## YRh4Al8 (space group I4/mmm)
r2SCAN meta-GGA results
V/N: 15.5 Å3/atom

## NiRuTa$_{2}$ (space group I4/mmm, tetragonal)
r2SCAN meta-GGA results
V/N: 14.9 Å3/atom

## Fe$_{4}$YZn (space group F$\bar{4}$3m, cubic)
r2SCAN meta-GGA results
V/N: 14.9 Å3/atom

## NiPdPtRh (space group I$\bar{4}$m2, tetragonal)
r2SCAN meta-GGA results
V/N: 13.9 Å3/atom

## Cl$_{4}$CsPuRb (space group I4mm, tetragonal)
r2SCAN+rVV10 results
V/N: 36.4 Å3/atom

## CdCsInTe$_{3}$ (space group C2/c, monoclinic)
r2SCAN+rVV10 results
V/N: 40.1 Å3/atom
measured: volume = 39.58 Å³/atom (293 K, diffraction)

## C$_{2}$KO$_{6}$Rb$_{3}$ (space group P$\bar{3}$m1, trigonal)
r2SCAN meta-GGA results
V/N: 17.8 Å3/atom

## NiTeY$_{2}$ (space group Cmcm, orthorhombic)
r2SCAN meta-GGA results
V/N: 24.9 Å3/atom

## GeLi$_{2}$Te$_{4}$U (space group P2/m, monoclinic)
r2SCAN+rVV10 results
V/N: 27.8 Å3/atom

## Co$_{4}$Ni$_{8}$Rh (space group C2/m, monoclinic)
r2SCAN meta-GGA results
V/N: 10.9 Å3/atom

## SrCa2Cu2 (space group P4/mbm)
r2SCAN meta-GGA results
V/N: 28.0 Å3/atom

## CaScAg4 (space group Cmmm)
r2SCAN meta-GGA results
V/N: 20.0 Å3/atom

## Cl$_{6}$In$_{2}$LaTl (space group R3, rhombohedral)
r2SCAN+rVV10 results
V/N: 31.1 Å3/atom

## C₅H₅AgN₂O₂ (space group P2₁/c, monoclinic)
r2SCAN+rVV10 results
V/N: 9.4 Å3/atom
measured: volume = 10.01 Å³/atom (294 K, diffraction)

## AlLi$_{2}$S$_{4}$Sc (space group Imma, orthorhombic)
r2SCAN meta-GGA results
V/N: 16.9 Å3/atom

## Ni$_{4}$Rh$_{3}$ (space group I4/mmm, tetragonal)
r2SCAN meta-GGA results
V/N: 12.2 Å3/atom